DFT results

lautite (CuAsS) (Pnma), (001) surface, 10.7 Å film | r²SCAN | electron work function 5.0 eV
ZnAl11W2Nb2 (Cm, No. 8), close pair | r2SCAN+SOC (remark: doubtful: it includes the strain energy of another functional's geometry) | defect–defect interaction energy (negative if attractive) 0.195 eV
ZnCdGe2O6 (R3, No. 146) | HSE06@PBE | computed width of the largest electronic gap close to EF 3.321 eV | computed energy of the lowest unoccupied state relative to the highest occupied state 3.321 eV
tetradymite (Bi2Te2S), nanosheet, 2 layers | DFT-LDA | computed Eg^dir 0.666 eV [measured: bulk Bi2Te2S (R-3m): band gap 0.22 eV (polycrystal, from the Seebeck coefficient against temperature)]
diamond cubic elemental tin(001) surface, 11.6 Å film, hydrogen-capped | GGA-PBE | surface energy referenced to the bulk and molecular H2 0.651 J/m2
TaNb2CN2 (Immm), (001) surface, 14.0 Å film | DFT-LDA | electron work function 3.7 eV
ZnMg2O3(10-10) surface (P-3m1, No. 164), 7.7 Å film | DFT-LDA | specific surface energy 3.0 J/m2
TaNbC (P3m1), neutral Ta vacancy, 27-atom cell, from the pure elements | WC (remark: doubtful: it includes the strain energy of another functional's geometry) | E_f 5.4 eV